{"compound": "(11-20)-oriented TaSi2C3 surface", "space_group": "P3m1", "system": "6.3 Å thick layer", "method": "LDA", "remark": "doubtful: it includes the strain energy of another functional's geometry", "specific surface energy [J m-2]": 2.52}
{"compound": "orthorhombic germanium(II) sulfide", "system": "atomically thin sheet, layer count 4", "method": "HSE06", "ionisation energy [eV]": 5.27, "expt.": "GeS (orthorhombic layered, Pnma): ionisation energy 5.74 eV (XPS)"}
{"compound": "(10-10)-oriented B6N3AsP2 surface", "space_group": "P31m", "system": "13.0 Å thick layer", "method": "LDA", "calculated band gap [eV]": 0.16}
{"compound": "(10-10)-oriented AlCu surface", "space_group": "R-3m", "system": "4.0 Å thick layer", "method": "PBE", "⟨d_NN⟩ [angstrom]": 2.508, "z_max − z_min of the slab's atomic positions [angstrom]": 2.516, "shortest interatomic distance [angstrom]": 2.492}
{"compound": "InScN2", "space_group": "Cm", "system": "neutral N interstitial, 36-atom cell, from the pure elements", "method": "r2SCAN+D3(BJ)-ATM", "remark": "doubtful: it includes the strain energy of another functional's geometry", "formation energy E_f [eV]": 2.59}
{"compound": "PbTiO3", "space_group": "P4mm", "system": "neutral H interstitial, 30-atom cell, from the pure elements", "method": "PBEsol", "remark": "doubtful: it includes the strain energy of another functional's geometry", "formation energy E_f [eV]": 1.38}
{"compound": "Mg2SSe", "space_group": "Cm", "system": "neutral Se antisite on the S site (Se_S) (site 1 of 3), 36-site supercell", "method": "revPBE+D3(BJ)", "calculated widest band gap in the vicinity of the Fermi level [eV]": 3.172, "calculated energy of the lowest unoccupied state relative to the highest occupied state [eV]": 3.172}
{"compound": "(100)-oriented TiVO4 surface", "space_group": "I-4m2", "system": "7.5 Å thick layer", "method": "r2SCAN", "ionisation energy [eV]": 4.80}
{"compound": "PuNi3-type ThFe3", "space_group": "R-3m", "method": "r2SCAN", "formation energy from the elements [eV atom⁻¹]": 0.05}
{"compound": "(100)-oriented Ni2GeSi surface", "space_group": "P21", "system": "13.6 Å thick layer", "method": "r2SCAN", "specific surface energy [J m-2]": 0.56}
{"compound": "Ni12AlGeSi2", "space_group": "I4/mmm", "method": "PBE", "remark": "doubtful", "D(E) averaged from about 0.4 eV below to about 0.4 eV above E_F [states/eV per atom]": 0.648}
{"compound": "Ge3Si5", "space_group": "Amm2", "system": "neutral Si vacancy (V_Si) (next to 4 Si), 32-atom supercell at +4.5% (001) epitaxial strain", "method": "PBEsol", "average nearest-neighbor outward relaxation at the defect site [angstrom]": -0.165, "maximum host-atom displacement Δr_max [angstrom]": 0.203}
{"compound": "(0001)-oriented Mn3Ir surface", "space_group": "P63/mmc", "system": "8.0 Å thick layer", "method": "PBE", "remark": "doubtful", "D(E) averaged from about 0.2 eV below to about 0.2 eV above E_F [states/eV per atom]": 1.220}
{"compound": "HfNbN2", "space_group": "P3m1", "system": "neutral N vacancy, 36-atom cell", "method": "PBE", "D(E) averaged from about 0.4 eV below to about 0.4 eV above E_F [states/eV per atom]": 0.377}
{"compound": "(100)-oriented Ga2AlAsSb2 surface", "space_group": "Imm2", "system": "4.3 Å thick layer", "method": "PBE", "specific surface energy [J m-2]": 0.42}
{"compound": "(100)-oriented BaSrZr2O6 surface", "space_group": "I-42m", "system": "5.8 Å thick layer", "method": "SevenNet-0 (machine-learned potential)", "specific surface energy [J m-2]": 0.82}